Computed values

LiYI$_{4}$ (P$\bar{1}$, No. 2) was studied in r2SCAN+D3(BJ), where its theoretical energy gap equals 2.79 eV.

Within DFT (PBEsol), NaBBr₄ (Cmcm, No. 63) is found to have an E$_{f}$ of -0.98 eV per atom.

Experiment gives unstrained Nb2Se (C2/m) a volume of 18.51 Å³/atom (diffraction). Nb$_{2}$Se (P4/nmm, No. 129) (+1% isotropic strain within the (001) plane) was studied in r2SCAN+D3(BJ), where its average volume per atom equals 19.0 Å3/atom.

MnPd$_{4}$Ag (P$\bar{1}$, No. 2) was studied in DFT (PBEsol), where its average volume per atom equals 14.7 Å3/atom.

Within WC, NbRh3 (P63/mmc) is found to have a theoretical energy gap of 0.00 eV.

AlGeP (P3m1) was studied in HSE06 hybrid DFT, where its theoretical minimum vertical band gap equals 1.836 eV and its median of the optical transition energies equals 5.018 eV.

C$_{10}$H$_{10}$Cl$_{2}$CdN$_{6}$O$_{2}$ (P$\bar{1}$, No. 2) (under 1 GPa) was studied in PET-OMat-S+D3(BJ) (machine-learned potential), where its average volume per atom equals 10.2 Å3/atom.

CsRbLi$_{4}$As$_{2}$ (Pmm2, No. 25) was studied in PBEsol0, where its theoretical energy gap equals 1.89 eV.

Within revPBE0, As4Se2S3 (C2/c) is found to have an onset energy of strong light absorption (abs. coeff. 10/μm) of 2.908 eV, a R(589 nm) of 25.99 %, a refractive index at 589 nm of 3.080, a refractive index at 193 nm of 2.277 and an optical extinction coefficient at a wavelength of 193 nm of 1.797.

Within PET-OMat-S (machine-learned potential), PrPtPdMg (P63mc) is found to have a bulk modulus K of 87 GPa.

WCo$_{4}$Al$_{5}$ (P4/mmm, No. 123) was studied in r2SCAN meta-GGA, where its mass per unit volume equals 7.616 g/cm3, its mean nearest-neighbor separation equals 2.472 Å, its lattice constant a equals 2.803 Å, its lattice parameter c equals 15.38 Å and its average distance from the W site to its 8 nearest neighbors equals 2.806 Å.

Within HSE06 hybrid DFT, Sr$_{4}$GeSeCl$_{2}$ (P2/m, No. 10) is found to have a theoretical energy gap of 0.46 eV.

Within HSE06 hybrid DFT, TaHg$_{3}$ (P$\bar{6}$m2, No. 187) is found to have an electronic DOS in a window of about ±0.2 eV centered on the Fermi energy of 0.433 states/eV per atom, a mean Fermi speed of 5.461 10⁵ m/s, a Voigt–Reuss–Hill shear modulus of 38.15 GPa, a Hill-averaged Young's modulus of 101.7 GPa, a single-crystal elastic constant C11 of 155.8 GPa and a single-crystal elastic constant C12 of 84.36 GPa.

Mg4ZnSSe4 (P1) (-3% uniaxial strain along [001], other dimensions held) was studied in DD-RSH-CAM, where its theoretical energy gap equals 4.15 eV.

YLu$_{2}$TaO$_{7}$ (Cmcm, No. 63) was studied in HSE06 hybrid DFT, where its distance from Y to its farthest first-shell neighbor equals 2.592 Å.

Within DFT-LDA, WNb2S4Se2 (P3m1) is found to have an electronic DOS in a window of about ±0.2 eV centered on the Fermi energy of 0.659 states/eV per atom.

Within LAK, ordered In$_{0.4}$Ga$_{0.6}$As (Imm2, No. 44) is found to have an average volume per atom of 26.3 Å3/atom.

Zr5In2Sn (I4/mmm) was studied in OFR2 (remark: doubtful: it includes the strain energy of another functional's geometry), where its E$_{f}$ equals -0.41 eV per atom.

YSi$_{3}$ (I4/mmm, No. 139) was studied in r2SCAN meta-GGA, where its lattice constant a equals 7.215 Å, its lattice parameter c equals 10.86 Å, its mass per unit volume equals 4.070 g/cm3 and its mean nearest-neighbor separation equals 2.566 Å.

Within HSE06 hybrid DFT, ScAl6GaP8 (P3m1) is found to have an effective mass of electrons of 2.39 mₑ.

Within r2SCAN meta-GGA, CaSnO$_{3}$ (R$\bar{3}$, No. 148) ([0001], [1$\bar{1}$00] shear strain component = +2.25%) (remark: doubtful) is found to have a hole effective mass (harmonic mean over directions) of 2.203 mₑ.

Fe$_{8}$Zn (I4/mmm, No. 139) was studied in PET-OMat-S (machine-learned potential), where its single-crystal elastic constant C44 equals 89.92 GPa, its Hill-averaged Poisson ratio equals 0.281, its v$_{L}$ (polycrystal) equals 4.952 km/s, its v$_{t}$ (polycrystal) equals 2.734 km/s and its Debye temperature (elastic) equals 399.5 K.

A 2D form of As$_{2}$Se$_{3}$ was studied in HSE06@PBE, where its CBM depth below vacuum equals 4.22 eV.

Within BEEF-vdW, Ga6TeSe2S3 (P3m1) is found to have an average volume per atom of 26.4 Å3/atom.

Sr$_{2}$WTiO$_{6}$ (C2/m, No. 12) (-1.6% [100] uniaxial strain) was studied in HISS, where its theoretical energy gap equals 0.00 eV.

Within SCAN, L12 TiRh$_{3}$ (remark: doubtful: the k-mesh, or the interpolation on it, may be too coarse) is found to have an electronic DOS in a window of about ±0.2 eV centered on the Fermi energy of 0.845 states/eV per atom.

C$_{12}$H$_{12}$N$_{2}$S$_{2}$ (P$\bar{1}$, No. 2) (under 3 GPa) was studied in r2SCAN+rVV10, where its hole effective mass (harmonic mean over directions) equals 1.451 mₑ.

PtAl$_{5}$ (P$\bar{3}$m1, No. 164) was studied in MACE-MPA-0 (machine-learned potential), where its Voigt–Reuss–Hill shear modulus equals 27.18 GPa, its Hill-averaged Young's modulus equals 74.22 GPa, its single-crystal elastic constant C11 equals 119.3 GPa, its single-crystal elastic constant C12 equals 75.53 GPa, its single-crystal elastic constant C13 equals 75.17 GPa and its single-crystal elastic constant C33 equals 139.5 GPa.

Within DFT (PBEsol), NiCu3Al (I4mm) (at 5 GPa) is found to have an electronic DOS in a window of about ±0.2 eV centered on the Fermi energy of 0.430 states/eV per atom.

Within HISS+SOC, Nb2GaC MAX phase (P63/mmc) (-1% uniaxial strain along [0001]) is found to have an average volume per atom of 14.1 Å3/atom.

Within r2SCAN meta-GGA, Y$_{4}$CuZn (P4/mmm, No. 123) is found to have a mass per unit volume of 5.167 g/cm3, a mean nearest-neighbor separation of 3.024 Å, a lattice constant a of 3.527 Å, a lattice parameter c of 12.52 Å and an average distance from the Cu site to its 8 nearest neighbors of 3.006 Å.

Within DFT (PBEsol), Ni3N (P6322) (-3% uniaxial strain along [11-20], other dimensions held) is found to have an electronic DOS in a window of about ±0.2 eV centered on the Fermi energy of 0.568 states/eV per atom, an E$_{strain}$ of 9.490 meV per atom and a uniaxial stress (+ tensile, − compressive) of -10.96 GPa.